Computed values

At the rVV10 level, Mo4STe7 in P3m1 (remark: without LO-TO splitting) shows a highest phonon wavenumber at q = 0 (without LO–TO splitting) of 342 cm^-1. According to PBEsol, Sc2SbS in R-3m has an orientation-averaged ρλ product of 16.40 10⁻¹⁶ Ω m², an in-plane ρλ product of 13.05 10⁻¹⁶ Ω m², a ρ$_0$ × λ (∥ c) of 33.73 10⁻¹⁶ Ω m², a ν$_{VRH}$ of 0.258, a longitudinal sound speed in the polycrystalline material of 5.595 km/s and a polycrystalline shear wave velocity of 3.195 km/s. At the rSCAN level, HRbSe in P2$_1$/m, no. 11 shows a CBM effective mass of 0.36 m0. At the PBEsol+DMFT level, CoSiSn in F$\bar{4}$3m, no. 216 shows a largest persistent d-electron local moment in the paramagnet of 0.037 Bohr magnetons, a max. instantaneous d moment of 1.308 Bohr magnetons and a mass enhancement m*/m of 1.173. According to HSE06, Mn$_2$SiW in Fm$\bar{3}$m, no. 225 has a calculated bandgap energy of 0.00 eV. Measurements on Cd0.5Zn0.5S0.5Se0.5 (wurtzite, P63mc) find a band gap of 2.43 eV (film, 300 K, optical transmission). At the PBEsol level, ZnCdSSe in Cm shows a calculated bandgap energy of 1.02 eV. According to PBEsol, GeO$_4$Ti in Cmmm, no. 65 has an atomic volume of 10.0 A^3/atom. According to r2SCAN, As$_3$B$_5$PSb in R3m, no. 160 has a CBM effective mass of 0.31 m0.